crystal, symmetry, system, functional, remark, valence band maximum below the vacuum level [eV], observed
Br2 Nb1 S2, P-1, "2D slab, 2-layer stack", r2SCAN+D3(BJ), -, 5.81, -
B3 N1 P2 (100) surface, Imm2, film thickness 7.5 Å, DFT (PBEsol), -, 5.63, -
InGaS3, Cc, "(010) surface, 6.7 Å film", AM05, -, 6.20, -
O1 Zn1 (10-10) surface, -, film thickness 11.2 Å, DFT (PBEsol), -, 5.85, ionisation energy = 7.82 eV ((10-10) face)
Cd3 Se2 Te2 Zn1 (010) surface, Cm, film thickness 8.9 Å, HSE06@PBE, -, 5.98, -
β-Ga2O3 (100) surface, C2/m, film thickness 11.9 Å, DFT (PBEsol), -, 7.07, -
Bi1 Sb1 Se2 Te1, R3m, "2D slab, 2-layer stack", HSE06@PBE, -, 5.46, -
W2MoS3Se3, Cm, "sheet, 2 layers", HSE06@PBE, doubtful, 4.99, -
Ga1 In1 Se2, P-3m1, "2D slab, 1-layer slab", DFT (LDA), doubtful, 6.06, -
Cr1 Na1 Se2 (11-20) surface, R-3m, film thickness 7.3 Å, DFT (PBE), -, 4.12, -
In2PAs, Pmn21, "(100) surface, 8.6 Å film", hybrid DFT (HSE06), -, 5.48, -
Sb2 Sn1 Te4, -, 2D slab, HSE06@PBE, -, 5.02, -
Al1 As3 Ga1 In1 (010) surface, Imm2, film thickness 8.3 Å, DFT (PBE), -, 5.01, -
Hg1 Mn2 S3 (100) surface, Imm2, film thickness 8.1 Å, revPBE, -, 4.44, -
Rh2O3, R-3c, "(0001) surface, 6.9 Å film", optB88-vdW, -, 5.17, -
rock salt MgS (001) surface, Fm-3m, film thickness 15.5 Å, AM05, -, 5.29, -
Bi1 Mn1 Sb1 Te4, R3m, "2D slab, 2-layer stack", DFT (r2SCAN), -, 4.50, -
Ge1 O4 Si1 (010) surface, P2_1/c, film thickness 8.7 Å, HSE06@PBE, -, 9.81, -
C1 Ge3 Si3 Sn1 (010) surface, Cm, film thickness 3.8 Å, DFT (PBEsol), -, 4.94, -
Al1 O4 Sc1 Zn1 (11-20) surface, R3m, film thickness 4.8 Å, DFT (PBE), -, 5.66, -
Ag1 Ga1 O2 (11-20) surface, P3m1, film thickness 9.6 Å, revPBE, "doubtful: the cells may differ in a second way, such as a distortion that only some of them made, so their differences needn't come from the stated change", 5.86, -
Al2 As2 In3 P3 (11-20) surface, R3m, film thickness 4.1 Å, DFT (PBEsol), -, 5.55, -
Ba1 Hf1 Te3 (100) surface, Pnma, film thickness 8.0 Å, PBE0@PBE, -, 6.17, -
S3 Se1 Sn2, -, "Zr substituting for Sn (ZrSn) (next to 5 S and 1 Se) in a sheet, 1 out of 12", HSE06@PBE, -, 6.65, -